Calculated properties

Compound; Space group; Case; Theory; Remark; Result; measured
Mg5Au3; Cmmm; -; PET-OMat-S (machine-learned potential); without LO-TO splitting; top optical phonon 316 cm⁻¹; -
AcScTeO6; P312, no. 149; [0001] axis strained by +2%, remaining dimensions unchanged; PBEsol+D3(BJ); -; calculated band gap 2.95 eV; -
Cs4Zn4AsP3; Imm2, no. 44; -; HSE06; -; volume 29.4 Å³ per atom; -
Ni4Al; I4/m, no. 87; -; PBEsol+DMFT; -; calculated band gap 0.00 eV; -
PdPtS2; Pmmm, no. 47; -; HSEsol; -; calculated smallest direct gap 1.098 eV; -
TaTi2S5Se; P3m1, no. 156; -; HSE06+D3(BJ); -; energy of formation -1.34 eV per atom; -
Ag2CuAl3; P-3m1, no. 164; -; PET-OMat-S (machine-learned potential); doubtful: the cell is unstable against strain in DFT; "elastic constant C11 107.6 GPa; elastic constant C12 86.62 GPa; elastic constant C13 75.13 GPa; elastic constant C33 116.5 GPa; elastic constant C44 -5.40 GPa"; -
Sr4Sn2Si3Ge; Cm, no. 8; -; r2SCAN; -; "density of states within about 0.4 eV of the Fermi level 0.348 states/eV per atom; highest zone-centre vibration of the computed cell 412.3 cm⁻¹; energy of mixing from Sr2SnGe2 and Sr2SnSi2 in the Cmmm structure 0.310 meV/atom"; -
InNbO4; F-43m, no. 216; in the unit cell of YNbO4; HSE06; -; lowest optical phonon at the zone centre (negative if imaginary) 145.6 cm⁻¹; -
Nb3Mo; P4/mmm, no. 123; -; PET-OMAD-S (machine-learned potential); -; energy of formation -0.05 eV per atom; -
V5MoN6; P-62m; -; r2SCAN; -; resistivity at 300 K 11.1 μΩ cm; -
MgAgS2O6; C2/m, no. 12; -; SevenNet-l3i5 (machine-learned potential); -; energy of formation -1.38 eV per atom; -
LaAlTa2O8; P2/m, no. 10; -; PBEsol; -; "transverse speed of sound in a polycrystal 3.103 km/s; elastic Debye temperature 449.3 K"; -
KBaTa2O6; Fm-3m, no. 225; -; HSE06; -; calculated band gap 0.00 eV; -
In2SnTeO8; Cmmm; -; HSE06; -; energy of formation -1.42 eV per atom; -
RhAl2In; I-4m2, no. 119; -; MACE-MPA-0 (machine-learned potential); -; "elastic constant C11 137.0 GPa; elastic constant C12 148.3 GPa; elastic constant C13 78.58 GPa; elastic constant C33 170.5 GPa; elastic constant C44 0.56 GPa"; -
Ti4RuCu; P4/mmm, no. 123; in the unit cell of Ti4RuAg; r2SCAN; -; resistivity at 300 K 22.8 μΩ cm; -
ZnGa2HfN4; I-42m, no. 121; -; PBEsol; -; "shear modulus (Hill average) 67.26 GPa; Young's modulus (Hill average) 178.4 GPa; elastic constant C11 217.7 GPa; elastic constant C12 142.5 GPa; elastic constant C13 143.7 GPa"; -
β-PbO2; -; +1.2% (100) biaxial strain; HSE06; -; volume 13.9 Å³ per atom; unstrained PbO2 (P42/mnm): volume 13.87 Å³/atom (diffraction)
NaHSe; R3m, no. 160; -; HSE06; -; calculated band gap 3.53 eV; -
MgCuInTe2S; Cm, no. 8; -; HISS; -; "hole mass (harmonic mean over directions) 0.542 m_e; energy of mixing from MgCuInTe3 and MgCuInS3 in the Cm structure 46.48 meV/atom"; -
AgHSe; Aem2, no. 39; -; HISS; -; calculated band gap 2.05 eV; -
ZrHfS3Te; P3m1; -; rVV10; -; density of states within about 0.2 eV of the Fermi level 0.261 states/eV per atom; -
Ga3Al2As4Sb; R3m, no. 160; -; r2SCAN; -; "lowest optical phonon at the zone centre (negative if imaginary) 44.42 cm⁻¹; mean lattice thermal conductivity at 300 K 27.09 W/(m K); lattice thermal conductivity across the c axis at 300 K 30.85 W/(m K); lattice thermal conductivity along the c axis at 300 K 19.56 W/(m K); mean lattice thermal conductivity at 300 K with a single isotope of each element 27.60 W/(m K)"; -
TaTiSi; P-62m, no. 189; -; HSE06; -; density of states within about 0.2 eV of the Fermi level 0.413 states/eV per atom; -
rock-salt PbSe; Fm-3m; +0.5% biaxial strain in the (110) plane; HSE06; -; calculated smallest direct gap 0.733 eV; unstrained PbSe (rocksalt, Fm-3m): smallest direct gap 0.29 eV (300 K)
Ga2ScAsS3; Cm, no. 8; -; PBEsol; doubtful; hole mass (harmonic mean over directions) 0.397 m_e; -
Yb2ScInO; P4/mmm, no. 123; -; r2SCAN; -; volume 19.8 Å³ per atom; -
Cu2CaCl4; P-42m; -; PET-OMAD-S (machine-learned potential); without LO-TO splitting; top optical phonon 271 cm⁻¹; -
MnPtCu2; I4/mmm; -; r2SCAN; -; lowest optical phonon at the zone centre (negative if imaginary) 145.2 cm⁻¹; -
CsS; Immm, no. 71; -; HSE06; -; volume 43.4 Å³ per atom; volume 43.97 Å³/atom (diffraction)
NaCdBi; F-43m, no. 216; -; r2SCAN; -; energy of formation -0.32 eV per atom; -